First-principles data

| compound | symmetry | system | functional | remark | volume [Å³ per atom] | observed |
|---|---|---|---|---|---|---|
| VWCN | P3m1, trigonal | - | DFT-r2SCAN | - | 10 | - |
| HfTi3C3Si | R3m | - | DFT-r2SCAN | - | 12 | - |
| BaAg$_{2}$GeS$_{4}$ | I222, orthorhombic | - | DFT (LDA) | - | 22 | BaAg2GeS4 (I-42m): volume = 23.36 Å³/atom (diffraction) |
| Ni2GeO4 | Fd-3m | - | DFT-HSE06 | - | 10 | - |
| Sr$_{2}$Ni$_{2}$As$_{2}$N | C2/m, monoclinic | - | DFT-r2SCAN | - | 19 | - |
| ordered Sn$_{0.5}$Ge$_{0.5}$Sc$_{2}$Se$_{4}$ | R3m, rhombohedral | - | DFT-HSE06 | - | 27 | - |
| Pb$_{5}$CdSe$_{3}$S$_{3}$ | P4/mmm, tetragonal | - | SOGGA | - | 26 | - |
| calcium thioaluminate | I422, tetragonal | +0.8% axial strain in the [100] direction | DFT-r2SCAN | - | 22 | - |
| AlGaS$_{2}$Se | Cm, monoclinic | - | DFT-PBEsol | - | 22 | - |
| Zr$_{8}$MnNi | C2/m, monoclinic | - | DFT-PBEsol | - | 20 | - |
| CuNiO$_{2}$ | C2/m, monoclinic | magnetic configuration: parallel | BEEF-vdW | - | 10 | - |
| Ga$_{2}$Se$_{2}$Te | I4$_{1}$md, tetragonal | -0.75% equibiaxial strain in (001) | MACE-MPA-0 (machine-learned potential) | - | 30 | unstrained Ga2Se2Te (I41md): volume = 28.26 Å³/atom (diffraction) |
| rutile SnO2 | P42/mnm | - | DFT-r2SCAN | - | 12 | volume = 11.92 Å³/atom (diffraction) |
| tungsten diselenide | P$\bar{6}$m2, hexagonal | at 2 GPa | HSE06+D3 | - | 21 | WSe2 (P63/mmc) at ambient pressure: volume = 20.26 Å³/atom (diffraction) |
| TiNb$_{2}$Ge | Cmcm, orthorhombic | - | DFT-PBEsol | - | 16 | - |
| FeAl$_{5}$ | P$\bar{6}$2m, hexagonal | - | DFT-r2SCAN | doubtful | 14 | - |
| Pt$_{6}$ZnSb | P4/mmm, tetragonal | +2.4% equibiaxial strain in (001) | DFT-PBEsol | - | 16 | - |
| Rn | P6$_{3}$/mmc, hexagonal | - | PET-MAD-S 1.6+D3(BJ) (machine-learned potential) | - | 66 | - |
| Pb$_{2}$MgSe$_{3}$ | Immm, orthorhombic | +1% equibiaxial strain in (001) | DFT-HSE06 | - | 27 | - |
| Zr$_{6}$W | R$\bar{3}$, rhombohedral | - | PET-OMAD-S (machine-learned potential) | - | 21 | - |
| SrAuAs | P6$_{3}$/mmc, hexagonal | - | DFT-r2SCAN | - | 25 | - |
| CuZrN$_{2}$ | P3m1, trigonal | - | BLYP | - | 13 | - |
| MgVO$_{3}$ | Cmcm, orthorhombic | - | SevenNet-0 (machine-learned potential) | - | 15 | MgVO3 (Cmmm): volume = 13.88 Å³/atom (diffraction) |
| KIBr2 | P63/mmc | - | WC | - | 49 | - |